formula; symmetry; case; measured; theory; volume [Å³/atom]
zinc-blende ZnS; F-43m; +0.8% biaxial strain in the (001) plane; unstrained ZnS (F-43m): volume 20.51 Å³/atom (diffraction); PBEsol; 19.3